orthorhombic Zr3GeO8 [#47]
functional: PBE
volume: 12.4 A^3/atom
experimental value: Zr3GeO8 (I-42m): volume = 10.91 Å³/atom (diffraction)

monoclinic TaFeO4 [#14], -1.2% uniaxial strain parallel to [100]
functional: PBE
volume: 11.3 A^3/atom

tetragonal Al8IrCo2Fe [#123], at p = 4 GPa
functional: SCAN
volume: 14.6 A^3/atom

Al8P3As5 [Cm], Cm order with 50% unlike pairs
functional: GFN1-xTB (tight binding)
volume: 21.5 A^3/atom

LaRhSi3 [I4mm]
functional: PBEsol
volume: 17.6 A^3/atom

orthorhombic NbZrHfN3 [#44], (001) plane strained biaxially by +0.8%
functional: PET-OMAD-S (machine-learned potential)
volume: 11.3 A^3/atom

trigonal Al4YBN6 [#156], at p = 12 GPa
functional: PET-OMat-S (machine-learned potential)
volume: 10.4 A^3/atom

cubic Si [#217], at p = 1.5 GPa
functional: PET-OMAD-S (machine-learned potential)
volume: 21.6 A^3/atom
experimental value: Si (Fd-3m) at ambient pressure: volume = 20.02 Å³/atom (298 K, diffraction)

MgCd2ZnO4 [Amm2], -1.2% biaxial strain in the (001) plane
functional: PBEsol
volume: 13.8 A^3/atom

orthorhombic ReMo2WTe8 [#25]
functional: LDA
volume: 24.1 A^3/atom

orthorhombic Ti3HfN2 [#38], -0.5% uniaxial strain parallel to [010]
functional: RPBE
volume: 13.5 A^3/atom

trigonal GeTiO4 [#149], (0001) plane strained biaxially by +0.5%
functional: r2SCAN
volume: 21.3 A^3/atom

tetragonal SnMgO2 [#99], at p = 6 GPa
functional: PET-MAD-S 1.6+D3(BJ) (machine-learned potential)
volume: 14.4 A^3/atom

tetragonal Ta2LaNaO6 [#123]
functional: PBEsol
volume: 12.8 A^3/atom

In5P3AsSb [R3m]
functional: PBEsol
remark: doubtful: it relaxed to a cell whose proportions differ from the given one's by over 8%
volume: 27.7 A^3/atom

β-SbO2 [#15]
functional: PBE
volume: 13.8 A^3/atom
experimental value: volume = 12.66 Å³/atom (diffraction)